| compound | space group | case | theory | remark | result | expt. |
|---|---|---|---|---|---|---|
| ZrSe3 | P21/m | +2% uniaxial strain along [010], other dimensions held | HSE06+D3(BJ) | - | min. optical phonon freq. at Γ (imag. as negative) 47.42 cm-1 | - |
| orthorhombic Cu2GeSSe2 | Imm2 | - | GGA-PBEsol | - | formation energy -0.26 eV atom⁻¹ | - |
| HgSnSe | Cmme | - | LDA (VWN) | - | electronic density of states near the Fermi level (within about 0.2 eV) 0.133 states/eV per atom | - |
| trigonal Li3CeBi2 intermetallic | P-3m1 | (10-10) biaxial strain, ε_∥ = +1.5%, ε_⊥ = 0 | GGA-PBEsol | - | maximum local spin moment 0.967 μ_B; strain energy E_s 3.031 meV atom⁻¹; direction-averaged in-plane stress σ_ip (positive for tension) 1.361 GPa | - |
| trigonal barium silicide | - | ε_biax = -0.75% in the (10-10) plane | SevenNet-0 (machine-learned potential) | without LO-TO splitting | highest phonon wavenumber at q = 0 (without LO–TO splitting) 260 cm-1 | BaSi2 (orthorhombic, Pnma): highest zone-centre phonon = 486 cm⁻¹ (film, Raman microscopy) |
| monoclinic MgHg2S3 (magnesium mercury sulfide) | Cc | - | SOGGA | doubtful: it includes the strain energy of another functional's geometry | formation energy -0.54 eV atom⁻¹ | - |
| monoclinic Ta5W intermetallic | P2/m | - | r2SCAN meta-GGA | - | electronic density of states near the Fermi level (within about 0.4 eV) 1.091 states/eV per atom; Γ-point frequency of the computational cell's topmost phonon branch 177.4 cm-1 | - |
| orthorhombic TiNb5 intermetallic | Cmmm | pressure: 5 GPa | r2SCAN+SOC | - | electronic density of states near the Fermi level (within about 0.2 eV) 1.431 states/eV per atom | - |
| hexagonal Pd6Ge2Si | P-6 | - | HSEsol | - | volume 14.3 Å^3/atom | - |
| L12 MnNi3 | Pm-3m | -0.8% biaxial strain in the (001) plane | GGA-PBEsol | without LO-TO splitting | highest phonon wavenumber at q = 0 (without LO–TO splitting) 307 cm-1 | - |
| tetragonal Ga2S2Te | I4_1md | ε_[100] = -3%, uniaxial | PET-OMAD-S (machine-learned potential) | - | strain energy E_s 3.612 meV atom⁻¹; stress along the uniaxial loading direction (positive for tension) -1.230 GPa | - |
| rhombohedral In4NP2As | R3m | - | PET-MAD-S 1.6 (machine-learned potential) | without LO-TO splitting | highest phonon wavenumber at q = 0 (without LO–TO splitting) 518 cm-1 | - |
| monoclinic TiSnSe4 (titanium tin selenide) | C2/m | ε_biax = +2.4% in the (100) plane | r2SCAN+D3(BJ) | - | electronic density of states near the Fermi level (within about 0.2 eV) 0.241 states/eV per atom; strain energy E_s 8.451 meV atom⁻¹; direction-averaged in-plane stress σ_ip (positive for tension) 2.469 GPa | - |
| tetragonal MgScHf intermetallic | I4mm | - | GGA-PBEsol | - | K_0 64 GPa | - |
| orthorhombic ordered Ba0.5Sr0.5SbO2Cl | Amm2 | - | r2SCAN+rVV10 | - | formation energy -2.38 eV atom⁻¹ | - |
| rhombohedral SrMgS2O8 | R-3 | - | GGA-PBEsol | - | G_VRH 37.64 GPa; polycrystalline Young's modulus (Hill) 93.40 GPa; elastic stiffness constant C11 125.0 GPa; elastic stiffness constant C12 39.53 GPa; elastic stiffness constant C13 37.08 GPa | - |
| orthorhombic Pt2Ni2CuRu3 intermetallic | Fmmm | ε_biax = +2% in the (001) plane | r2SCAN meta-GGA | - | min. optical phonon freq. at Γ (imag. as negative) 56.62 cm-1 | - |
| TaIn2 | P4/mmm | - | r2SCAN meta-GGA | - | a 2.990 Å; c-axis lattice parameter 7.202 Å; crystal density 10.59 g/cm3; mean nearest-neighbor separation 2.892 Å; average distance between Ta and its 12 nearest neighbours 3.021 Å | - |
| orthorhombic ordered Mg0.5Zn0.5S0.75Se0.25 | Cmm2 | - | HSE06 hybrid DFT | - | Γ-point frequency of the computational cell's topmost phonon branch 343.2 cm-1 | - |
| orthorhombic ordered Mg0.75Hg0.25O | Imm2 | - | GGA-PBEsol | - | crystal density 5.566 g/cm3; mean nearest-neighbor separation 2.045 Å; a 3.565 Å; unit cell dimension b 8.947 Å; c-axis lattice parameter 6.313 Å; average distance from the Hg site to its 5 nearest neighbors 2.280 Å | - |
| cubic Sr2TiPbO6 (strontium titanium lead oxide) | Fm-3m | - | r2SCAN meta-GGA | - | formation energy -2.63 eV atom⁻¹ | - |
| rhombohedral BiRhF6 (bismuth rhodium fluoride) | R-3 | - | r2SCAN meta-GGA | - | theoretical energy gap 2.04 eV | - |
| tetragonal ZnZr3N4 (zinc zirconium nitride) | I4/mmm | cell parameters taken from MgZr3N4 | GGA-PBEsol | - | electronic density of states near the Fermi level (within about 0.2 eV) 0.236 states/eV per atom | - |
| hexagonal ZrAuAl intermetallic | P6_3/mmc | - | GGA-PBEsol | - | elastic stiffness constant C33 124.1 GPa; elastic stiffness constant C44 54.06 GPa; Poisson's ratio (Voigt–Reuss–Hill average) 0.332; v_L (polycrystal) 4.518 km s⁻¹; transverse elastic wave velocity in the polycrystal 2.265 km s⁻¹; θ_D from elastic constants 289.2 K | - |